r2SCAN gives cubic KCaCoH₆ [F4̄3m] a calculated minimum vertical band gap of 2.419 eV.

PBEsol0 predicts that monoclinic CdCu₂GeTeSe₃ [Cm] (on the lattice of MgCu2GeTeSe3) has a calculated minimum vertical band gap of 1.352 eV.

AK13 predicts that rhombohedral Na₂Li₂SrP₂ [R3̄m] has a calculated minimum vertical band gap of 3.124 eV.

Experimentally, MgGeO3 (Pbca) has an optical gap of 5.68 eV (polycrystal, 295 K, diffuse reflectance). LDA gives perovskite magnesium metagermanate a calculated minimum vertical band gap of 3.188 eV.

HSE06 predicts that cubic HgZn₃Se₄ [P4̄3m] has a calculated minimum vertical band gap of 1.572 eV.

LDA gives reidite-type hafnium orthosilicate a calculated minimum vertical band gap of 4.974 eV.

Measurements on ZrO2 (monoclinic, P21/c) find a smallest direct gap of 5.3 eV (electron energy loss spectroscopy). HSE06 predicts that orthorhombic-II zirconium dioxide has a calculated minimum vertical band gap of 4.458 eV.

r2SCAN predicts that hexagonal NaAlAsH [P6₃mc] (+1% uniaxial strain along [11-20]) has a calculated minimum vertical band gap of 3.015 eV.

HSE06+D3(BJ) predicts that rhombohedral ZrOHI [R3̄m] has a calculated minimum vertical band gap of 3.178 eV.

HSE06 gives SrBaNI [P-6m2] a calculated minimum vertical band gap of 2.424 eV.

Measurements on GaAl2N3 (alloy, P63mc) find a band gap of 4.87 eV (film, optical transmittance and reflectance). DD-r²SCANH gives trigonal GaAl₂N₃ [P3m1] (-1% biaxial strain in the (0001) plane) a calculated minimum vertical band gap of 5.113 eV.

HSE06 predicts that hexagonal RbC [P6̄2m] has a calculated minimum vertical band gap of 4.653 eV.

HSE06 predicts that tetragonal LiGa₃As₂Te₂ [P4̄m2] has a calculated minimum vertical band gap of 1.388 eV.

HSE06 predicts that rhombohedral Ga₃AlP₂As₂ [R3m] has a calculated minimum vertical band gap of 1.995 eV.

LDA predicts that monoclinic Cu₂Al₂SeSTe₂ [C2] (-1.5% uniaxial strain along [010]) has a calculated minimum vertical band gap of 0.725 eV.

BLYP predicts that BaSiP2O8 [C2/m] (-3% uniaxial strain along [010]) has a calculated minimum vertical band gap of 5.700 eV.

DD-RSH-CAM gives orthorhombic B₃P₂Sb [Imm2] a calculated minimum vertical band gap of 1.357 eV.

LDA gives half-Heusler LiMgSb (on the lattice of LiMgBi) a calculated minimum vertical band gap of 1.521 eV.

vdW-DF-cx predicts that triclinic Li₂ScTlS₂Se₂ [P1] has a calculated minimum vertical band gap of 1.888 eV.

As measured, AlGa3N4 (alloy, P63mc) has a band gap of 3.95 eV (film, 106 nm, 300 K, spectroscopic ellipsometry). HSE06 gives orthorhombic AlGa₃N₄ [Pmm2] a calculated minimum vertical band gap of 3.543 eV.

sX-LDA gives monoclinic Cu₂ZnGeTe₃S [Cm] (+3.6% uniaxial strain along [010], other dimensions held) a calculated minimum vertical band gap of 0.350 eV.

GW (G₀W₀@r²SCAN) gives rhombohedral potassium metaarsenate (KAsO₃) [R3̄] a calculated minimum vertical band gap of 6.173 eV.

PBEsol gives cubic HfPdGe [F4̄3m] (on the lattice of TiPdGe) a calculated minimum vertical band gap of 1.517 eV.

HSE06 predicts that tetragonal In₃BP₄ [P4̄m2] has a calculated minimum vertical band gap of 1.014 eV.

HSE06 predicts that Rb2LiSb [F-43m] has a calculated minimum vertical band gap of 1.462 eV.

DD-r²SCANH predicts that rhombohedral Ti₃Si₄C₇ [R3m] (+2% biaxial strain in the (10-10) plane, other dimensions held) has a calculated minimum vertical band gap of 1.894 eV.

HSE06+D3(BJ) predicts that rhombohedral In₂Sb₂S₃Se₃ [R3m] (on the lattice of Bi2Sb2S3Se3) has a calculated minimum vertical band gap of 1.500 eV.

HSE06 predicts that In2S2Se [Cc] has a calculated minimum vertical band gap of 2.109 eV and a harmonic average of the effective mass of holes over crystal directions of 0.781 m_e.

HSE06 gives rhombohedral NbGaCl₆ [R3̄] a calculated minimum vertical band gap of 2.028 eV.

evGW@r²SCAN predicts that tetragonal CaZn₃Te₄ [P4̄m2] has a calculated minimum vertical band gap of 2.742 eV.

When unstrained SiO2 (P42/mnm) is measured, the optical gap is 8.75 eV (single crystal, 290 K, optical absorption threshold). r²SCANh predicts that low cristobalite (silicon dioxide) (-1% biaxial strain in the (100) plane) has a calculated minimum vertical band gap of 7.175 eV.

DD-RSH-CAM gives SrIn2PbCl6 [R3] a calculated minimum vertical band gap of 5.047 eV.